crystal	symmetry	system	functional	remark	result	measured
AlSb	F-43m	-	r²SCAN	-	cell parameter a 6.177 Å; crystal density 4.191 g/cc; ⟨dNN⟩ 2.675 Å; average distance from Al to its 4 nearest neighbors 2.675 Å	a = 6.134 Å (zincblende, 300 K), density = 4.218 g/cm³ (sphalerite)
Cd5S4Se	R3m	at 4 gigapascals	HSE	-	cell parameter a 4.112 Å; unit-cell edge length c 50.43 Å; crystal density 5.190 g/cc; ⟨dNN⟩ 2.507 Å; shortest S nearest-neighbour distance 2.492 Å; maximum first-shell bond length around sulfur 2.507 Å	-
MgGa2SiN4	I-42m	at 6 GPa	HSE	-	calculated energy gap 4.4 eV	-
Ga2AlPSb2	I-4m2	-	GGA-PBEsol	-	crystal density 5.932 g/cc; ⟨dNN⟩ 2.694 Å; cell parameter a 5.252 Å; unit-cell edge length c 8.949 Å; ⟨dNN⟩ (P site, 6-fold coordination) 2.753 Å	-
MgGaScSe2Te2	C2	-	PET-MAD-S 1.6 (machine-learned potential)	without LO-TO splitting	highest-frequency Γ mode without LO–TO splitting 278 cm-1	-
TiCo7 intermetallic	Fm-3m	-	GGA-PBEsol	-	E_f -0.1 eV per atom	-
ZrRuAl2 intermetallic	F-43m	-	PBEsol on HSE06 bands+SOC	-	isotropically averaged electron mobility μe at 300 K 205.2 cm² V⁻¹ s⁻¹; 300 K hole mobility μp, avg. over crystal directions 169.2 cm² V⁻¹ s⁻¹	-
Na2HOCl	P2_1/m	-	r²SCAN	-	crystal density 2.171 g/cc; ⟨dNN⟩ 1.855 Å; length of lattice vector b 3.634 Å; unit-cell edge length c 7.267 Å; average distance from Na to its 4 nearest neighbors 2.434 Å	-
NiPt3Cu8 intermetallic	P-3m1	-	EAM (force field)	-	GH 48.69 GPa; Hill-averaged Young's modulus 131.6 GPa; elastic constant C11 244.1 GPa; elastic constant C12 125.2 GPa; elastic constant C13 91.15 GPa; elastic constant C33 233.5 GPa	-
CdNbNi2 intermetallic	P4/mmm	with the lattice vectors of CdNbPt2	HSE	-	calculated energy gap 0.0 eV	-
Ba4Cd2Sb3P	Cm	-	GGA-PBEsol	-	lowest ω_opt(Γ) (< 0 if imaginary) 39.26 cm-1	-
francium potassium tantalum oxide FrK2TaO4	I-42m	-	r²SCAN	-	directionally averaged hole effective mass (harmonic mean) 2.785 m₀	-
Pb3ZnSeTe3	Cm	-	r²SCAN	doubtful	direction-averaged optical dielectric constant 12.97; n∞ (orientational average) 3.602	-
beta-hafnium molybdate	-	+2% biaxial strain parallel to (001), zero out-of-plane strain	GGA-PBEsol	-	lowest ω_opt(Γ) (< 0 if imaginary) 69.01 cm-1; direction-averaged optical dielectric constant 4.758; n∞ (orientational average) 2.181	-
beta-silicon nitride	-	under uniaxial strain of -2.25% in the [11-20] direction, other dimensions fixed	r²SCAN+D3(BJ)	-	direction-averaged optical dielectric constant 3.984; n∞ (orientational average) 1.996	unstrained Si3N4 (P63/m): electronic permittivity = 4; unstrained Si3N4 (β, P63/m): refractive index = 2.05 (at 589 nm, least principal value)
TiAu4 intermetallic	I4/m	under uniaxial strain of +1.5% in the [100] direction, other dimensions fixed	GGA-PBEsol	-	lowest ω_opt(Γ) (< 0 if imaginary) 68.30 cm-1	-
BaZnSi2N4	I-4	-	GLLB-SC	-	calculated energy gap 1.6 eV	-
TaWGeSi3	P4mm	-1.6% isotropic strain within the (100) plane	r²SCAN	-	V/N 14 Å^3/atom	-
Hg3Zn2Se5	R3m	-	PET-MAD-S 1.6 (machine-learned potential)	-	elastic constant C44 16.21 GPa; ν_VRH 0.342; longitudinal wave velocity of the polycrystalline aggregate 3.272 km s⁻¹; polycrystalline transverse sound velocity 1.604 km s⁻¹; θD^el 179.1 K	-
TaRu2Al intermetallic	Fm-3m	with the lattice vectors of TaCo2Al	MACE-MPA-0 (machine-learned potential)	-	lowest ω_opt(Γ) (< 0 if imaginary) 232.2 cm-1	-
gadolinium scandium oxide Gd3ScO	Pm-3m	at 6 gigapascals	PBEsol+SOC	not the ground state	magnetization M 4.3 μB per atom	-
Na2ZnSiTe4	I-4	-	HSEsol	-	calculated energy gap 2.3 eV	-
Cd3In2GaSb3S3	Cm	-	GGA-PBEsol	-	E_f -0.3 eV per atom	-
Pb2SSe	C2/m	-2% isotropic strain within the (001) plane	r²SCAN	-	lowest ω_opt(Γ) (< 0 if imaginary) 10.27 cm-1	-